Calculated properties

Cu2(PO4)Cl in P21/c was studied in r2SCAN meta-GGA, where its ΔH_f equals -1.4 eV atom⁻¹.

As measured, KFeO2 (Pbca) has a volume of 15.55 Å³/atom (diffraction). Within PBE+U, KFeO2 in Pna21 is found to have an average volume per atom of 17 A^3/atom.

BaAuTeF in P4/nmm was studied in DD-r2SCANH with spin-orbit coupling, where its calculated band gap equals 1.5 eV.

Within r2SCAN with independent particles and HSE06's gap, where absorption reaches 1 per μm, Th3As4 in I-43d (gap: HSE06, wavelength: 589, thickness: 500) (remark: by direct transitions alone, 0.24 eV above the indirect gap) is found to have a threshold energy hν for an absorption coefficient of 1 per micron of 0.85 eV.

GdAg3In2 in R3m was studied in r2SCAN meta-GGA, where its crystallographic density D_x equals 9.07 g/cm³, its energy relative to competing phases equals 126 meV/atom, its E_coh equals 3.08 eV atom⁻¹ and its density of states at the Fermi level equals 0.55 per eV per atom.

KMgInAs2 in I-4m2 was studied in HSEsol, where its average volume per atom equals 27 A^3/atom.

Within r2SCAN meta-GGA, LiBeAs in R-3m is found to have a ΔH_f of -0.5 eV atom⁻¹.

Th3Re5Si5 in Amm2 was studied in r2SCAN meta-GGA, where its ΔH_f equals -0.6 eV atom⁻¹.

ZnInPS in I2_12_12_1 was studied in r2SCAN meta-GGA, where its average volume per atom equals 23 A^3/atom.

Rh2FeGa in Fm-3m was studied in r2SCAN meta-GGA, where its average volume per atom equals 13 A^3/atom.

orthorhombic calcium chloride in Pnnm was studied in r2SCAN meta-GGA, where its shear modulus of elasticity equals 13 GPa and its elastic modulus (E) equals 34 GPa.

Within HSE06 hybrid DFT, LuBiTeS2 in R3m is found to have a calculated band gap of 1.8 eV.

As measured, Cs3Sb (phase not stated) has a density of 4.54 g/cm³ (X-ray density). Within DFT (PBE), Cs3Sb (caesium antimonide) in Pm-3m is found to have a crystallographic density D_x of 1.96 g/cm³, an energy relative to competing phases of 148 meV/atom, an E_coh of 1.43 eV atom⁻¹ and a density of states at the Fermi level of 0.54 per eV per atom.

TlAlTe2 in P21/c was studied in HSE06 hybrid DFT, where its calculated minimum direct band gap equals 2.24 eV.

Within r2SCAN+rVV10, C28P10OCl6 in P3 is found to have a crystallographic density D_x of 2.16 g/cm³, an energy relative to competing phases of 27 meV/atom and an E_coh of 6.02 eV atom⁻¹.

Ba2MnTeO6 in Fm-3m was studied in DFT (PBE), where its magnetic moment per atom equals 0.0 μB/atom.